Simulation summary

Within r2SCAN+U, NaFeZr2F11 (space group C2/m) is found to have a volume per atom of 14.4 A^3/atom. When it is measured, the volume is 14.17 Å³/atom (293 K, diffraction).

Within r2SCAN+D4, mercury(I) tellurite (Hg2TeO3) (space group No. 28) is found to have a volume per atom of 20.1 A^3/atom. Measurements on it find a volume of 19.69 Å³/atom (diffraction).

AuTeTl (space group No. 194) was studied in r2SCAN+rVV10, where its volume per atom equals 29.2 A^3/atom.

Within PBE0, F6Pb2Zn (space group No. 139) is found to have a volume per atom of 14.1 A^3/atom.

Bi9Mg12Pm (space group No. 71) was studied in r2SCAN meta-GGA, where its volume per atom equals 31.9 A^3/atom.

Ba2MoO6Sr (space group No. 225) was studied in DFT (PBE), where its volume per atom equals 16.2 A^3/atom.

Within r2SCAN meta-GGA, GdKS4Si (space group No. 4) is found to have a volume per atom of 25.1 A^3/atom.

P4O8 (space group C2/c) was studied in r2SCAN+rVV10, where its volume per atom equals 13.2 A^3/atom.

ReS6Ta3 (space group No. 6) was studied in r2SCAN meta-GGA, where its volume per atom equals 17.4 A^3/atom.

F6VZn (space group No. 2) was studied in r2SCAN+U, where its volume per atom equals 12.3 A^3/atom.

Within r2SCAN meta-GGA, V4CNH2 (space group No. 13) is found to have a volume per atom of 8.1 A^3/atom.

Co2Se2Y3 (space group No. 166) was studied in DFT-LDA, where its volume per atom equals 19.8 A^3/atom.